Computed values

Mn2Pd4InSn [R-3m] by HSE06 -> density of states within about 0.4 eV of the Fermi energy 0.281 states/eV per atom, spin polarization near the Fermi level -15.00 %, largest on-site spin moment 4.455 μ_B
thortveitite-type In2Ge2O7 [C2/m] by r2SCAN -> length of lattice vector a 6.699 Å, unit-cell parameter b 8.825 Å, cell parameter along the c axis 4.944 Å [experiment: a = 6.647, b = 8.773, c = 4.918 Å (300 K, X-ray diffraction, on the paper's own axes)]
TiSi7C8 [Cm], neutral vacancy on the carbon sublattice (V_C) (site 1 of 8), 32-atom cell, μi = μi(pure element) by r2SCAN+D3(BJ) -> formation energy E_f 4.71 eV
Nb6Mo5Ge [Immm] by PBEsol -> bulk modulus 221 GPa
La6SnGe [P4/mmm] by mBEEF -> density of states within about 0.4 eV of the Fermi energy 1.143 states/eV per atom
Co4Cu3PtNi6 [P1] by PBEsol -> crystal density 10.53 g/cm3, average nearest-neighbor distance 2.438 Å, length of lattice vector a 4.316 Å, unit-cell parameter b 6.582 Å, cell parameter along the c axis 6.596 Å, average distance from Pt to its 12 nearest neighbors 2.524 Å
Ti5CrRh4 [P4/mmm] by r2SCAN -> length of lattice vector a 3.001 Å, cell parameter along the c axis 16.11 Å, crystal density 8.045 g/cm3, average nearest-neighbor distance 2.629 Å, shortest interatomic distance 2.570 Å
Ca3PbH2(110) surface [Cmcm], slab thickness = 20.8 Å by HSEsol -> computed VBM–CBM gap 0.44 eV